First-principles data

1. Pb2SnSSe2 in P-3m1: optB86b-vdW cell volume per atom 27.5 Å³/atom
2. infinite-layer SrCuO2, +0.75% uniaxial deformation along [100]: PBEsol cell volume per atom 13.0 Å³/atom
3. TaMoPt4 in Pmmm: HSE06 cell volume per atom 15.3 Å³/atom
4. AgGa2AsTe2 in I-4m2, #119: WC cell volume per atom 27.8 Å³/atom
5. MgZrRh in P4/nmm: MACE-MPA-0 (machine-learned potential) cell volume per atom 18.3 Å³/atom
6. GaAl3As4 in Pmm2: WC cell volume per atom 23.0 Å³/atom
7. CdSnSe2 in P4/mmm: HSE06 cell volume per atom 25.0 Å³/atom
8. Ti2SSeTe2 in P3m1, #156: rVV10 cell volume per atom 24.6 Å³/atom
9. Hf2GeN in P63/mmc, #194, biaxial ε∥ = -2.4%, (0001) plane: LAK cell volume per atom 15.1 Å³/atom
10. YCl (yttrium monochloride) in R-3m, #166: HSE03 cell volume per atom 31.1 Å³/atom
11. barium cadmium telluride BaCdTe2 in I-4m2, #119: SevenNet-l3i5 (machine-learned potential) cell volume per atom 37.1 Å³/atom
12. strontium tin selenide SrSn3Se4 in Cmmm, #65: r2SCAN-L cell volume per atom 28.7 Å³/atom
13. ordered Ga0.125Al0.875N in P3m1, #156: PBEsol cell volume per atom 10.6 Å³/atom
14. MgTaNi2 intermetallic in P4/mmm, #123: LDA cell volume per atom 14.0 Å³/atom
15. zinc-blende CdSe in F-43m, -1.2% biaxial strain in the (110) plane: r2SCAN cell volume per atom 28.6 Å³/atom [lab value: unstrained CdSe (P63mc): volume 28.05 Å³/atom (diffraction)]
16. D019 WCo3, biaxial ε∥ = -2%, (0001) plane: EAM (force field) cell volume per atom 11.8 Å³/atom [lab value: unstrained WCo3 (P63/mmc): volume 11.69 Å³/atom (diffraction)]
17. BaPtCuZn intermetallic in R3m, #160: PBEsol cell volume per atom 22.3 Å³/atom
18. tin platinum sulfide SnPt3S8 in C2/m, #12: PET-MAD-S 1.6+D3(BJ) (machine-learned potential) cell volume per atom 19.7 Å³/atom
19. In2Al2AsSb3 in R3m: r2SCAN+SOC cell volume per atom 30.5 Å³/atom
20. scandium indium aluminum nitride ScInAl2N4 in P-4m2, #115: PBEsol cell volume per atom 12.5 Å³/atom
21. VFe4Pd intermetallic in F-43m, #216: r2SCAN (remark: doubtful) cell volume per atom 12.9 Å³/atom
22. KBiS2 in P-3m1: PBEsol cell volume per atom 26.9 Å³/atom [lab value: KBiS2 (R-3m): volume 27.18 Å³/atom (293 K, diffraction)]
23. zirconium titanium nitride Zr2TiN3 in Immm, #71: HISS cell volume per atom 11.0 Å³/atom
24. hexagonal ZrO in P-62m: HSE12 cell volume per atom 12.6 Å³/atom [lab value: ZrO (Fm-3m): volume 12.33 Å³/atom (diffraction)]
25. Sr3OS2 in P-3m1, #164: LDA cell volume per atom 22.4 Å³/atom
26. ordered In0.5Al0.5Te in Cc, #9: PBEsol cell volume per atom 29.9 Å³/atom
27. Ba2InO3Br in P4/nmm, #129, biaxial ε∥ = +1%, (001) plane: r2SCAN cell volume per atom 20.4 Å³/atom
28. ordered Mg0.75Zn0.25O in P-43m, #215: vdW-DF3-opt1 cell volume per atom 11.9 Å³/atom
29. barium cadmium nitride BaCd2N2 in P-3m1, #164: LDA cell volume per atom 17.0 Å³/atom
30. ScAsS in P4/nmm, #129: vdW-DF3-opt2 cell volume per atom 17.9 Å³/atom
31. TiPtCu intermetallic in P4/nmm, #129: N12 cell volume per atom 14.4 Å³/atom
32. Nb5Pt3 intermetallic in Cmmm, #65: r2SCAN cell volume per atom 16.8 Å³/atom